According to rSCAN, CoAuSn6 in R-3 has a computed band gap of 0.00 eV.

At the r2SCAN+rVV10 level, ScSbTe₃ in No. 36 shows a computed band gap of 0.78 eV.

According to PBEsol+SOC, Hf₂Co₃Ni₄ in No. 12 ((010) biaxial strain, ε = -2.4%) has a density of states within about 0.2 eV of the Fermi level of 0.936 states/eV per atom, a largest spin moment on one atom of 1.012 μB and a largest orbital moment on one atom, in size of 0.057 μB.

According to PBEsol+DMFT, ZrCrSb in No. 62 (-0.8% strain applied along the [010] axis) has a largest lasting moment of a d shell in the paramagnet of 3.579 μB and a largest instantaneous moment of a d shell of 3.819 μB.

According to MACE-MPA-0 (machine-learned potential), Ga₂O₆BrCl in No. 160 (remark: doubtful: it relaxed to a cell whose proportions differ from the given one's by over 8%) has a formation energy of -0.35 eV per atom.

According to HSE06, Bi3RuMn2O9 in C2/m has a computed band gap of 0.00 eV.

At the PBEsol level, VCu₈ in No. 139 (constrained to the VRh₈ lattice) shows a net magnetic moment of 0.32 μB per atom.

According to MACE-MPA-0 (machine-learned potential), VMnCoNi in Pmmm has a bulk modulus of 171 GPa.

At the LDA level, RbCuCrTe₂ in No. 119 shows a density of states within about 0.2 eV of the Fermi level of 0.438 states/eV per atom, a spin polarisation near the Fermi level of 100 % and a largest spin moment on one atom of 3.650 μB.

According to r²SCAN, AgInOS in No. 14 (remark: doubtful) has an onset of strong absorption (10 per μm) of 3.108 eV, a reflectance at 589 nm of 19.53 %, a refractive index at 589 nm of 2.566, an extinction coefficient at 589 nm of 0.196, a refractive index at 193 nm of 1.811 and an extinction coefficient at 193 nm of 1.324.

At the r²SCAN level, VRu₃ in No. 44 shows a density of 10.92 g/cm³, a mean distance to the nearest neighbour of 2.624 Å, a lattice constant a of 2.702 Å, a lattice constant b of 8.550 Å, a lattice constant c of 4.663 Å and a mean distance from the V site to its 12 nearest neighbours of 2.670 Å.

At the HSE06 level, Ti3Pt5 in P2/m shows a computed band gap of 0.00 eV.

At the optPBE-vdW level, zirconium orthogermanate in No. 8 shows a mean electron effective mass of 0.61 electron masses.

According to r2SCAN+SOC, wolfram in No. 223 has a density of states within about 0.2 eV of the Fermi level of 0.326 states/eV per atom.

At the SevenNet-l3i5+D3(BJ) (machine-learned potential) level, LaSrO₂Br in No. 107 shows a lowest optical phonon at the zone centre (negative if imaginary) of 32.65 cm⁻¹.

According to rMS-RPBEl, Ir₂AgCuAl₆ in No. 156 (remark: doubtful: it includes the strain energy of another functional's geometry) has a formation energy of -0.49 eV per atom.

According to r²SCAN, GaAlN₂ in No. 12 has a shear modulus (Hill average) of 96.92 GPa, a Young's modulus (Hill average) of 241.3 GPa, a Poisson's ratio (Hill average) of 0.245, a longitudinal speed of sound in a polycrystal of 8.066 km/s and a transverse speed of sound in a polycrystal of 4.689 km/s.

According to PET-MAD-S 1.6+D3(BJ) (machine-learned potential), C10Br8 in P21/c (remark: doubtful: it relaxed to a cell whose proportions differ from the given one's by over 8%) has a volume of 20.9 Å³ per atom. Measurements on C10Br8 (Pbcn) find a volume of 20.44 Å³/atom (100 K, diffraction).

According to PBEsol, IrNiGe2Si2 in R-3m has a formation energy of -0.32 eV per atom.

At the SevenNet-0 (machine-learned potential) level, NbVRu3Si2 in R3m (+2% biaxial strain in the (0001) plane) shows an energy relative to the unstrained cell of 8.242 meV/atom and a mean in-plane stress, positive in tension of 3.902 GPa.

At the HSE06 level, CaTeF₆ in No. 12 shows a computed band gap of 5.74 eV.

At the r2SCAN+rVV10 level, Hf2TaSe3Te3 in P3m1 shows a lattice constant a of 3.759 Å, a lattice constant c of 19.67 Å, a density of 7.985 g/cm³ and a mean distance to the nearest neighbour of 2.737 Å.

At the HSE06+D3 level, HfSn₃SSe₇ in No. 156 shows a computed smallest direct gap of 1.754 eV.

At the MACE-MPA-0 (machine-learned potential) level, Co₂PtCu₈ in No. 12 (remark: without LO-TO splitting) shows a highest zone-center phonon frequency of 223 cm⁻¹.

According to PET-OMat-S (machine-learned potential), V₈Zn in No. 139 has a bulk modulus of 161 GPa.

At the r²SCAN level, Pd2NiSn4 in R-3m (+1.5% uniaxial strain along [1-100]) (remark: doubtful: the k-mesh, or the interpolation on it, may be too coarse) shows a lattice constant c of 27.58 Å, a shortest distance from Pd to its first shell of neighbours of 2.594 Å and a longest distance from Pd to its first shell of neighbours of 2.918 Å.

At the PBEsol level, TiSiO4 in I41/a (+1.5% uniaxial strain along [110]) shows an energy relative to the unstrained cell of 1.521 meV/atom and a uniaxial stress, positive in tension of 3.916 GPa.

According to HSE06+D3, C₄Cl₃CoO₄Pb in No. 146 has a computed smallest direct gap of 3.550 eV.

According to HSEsol, Mn₆GaGe in No. 123 ((100) biaxial strain, ε = -2%) (remark: doubtful) has an energy relative to the unstrained cell of 5.549 meV/atom and a mean in-plane stress, positive in tension of -3.065 GPa.

At the Stillinger-Weber (force field) level, CdHg₃Zn₃Te₇ in No. 160 ((0001) biaxial strain, ε = +1.2%) shows a volume of 31.7 Å³ per atom.

At the LDA level, Cs₂NiH₄ in No. 139 shows a computed band gap of 1.10 eV.

At the r2SCAN+rVV10 level, Ni5SnS2 in I4/mmm shows a density of states within about 0.2 eV of the Fermi level of 0.651 states/eV per atom.